Simulation summary

According to rev-vdW-DF2, H2MnO2 [C2/m] (+2% [100] uniaxial strain) has a volume per atom of 8.8 A^3/atom. In the lab, unstrained H2MnO2 (P-3m1) shows a volume of 8.20 Å³/atom (300 K, diffraction).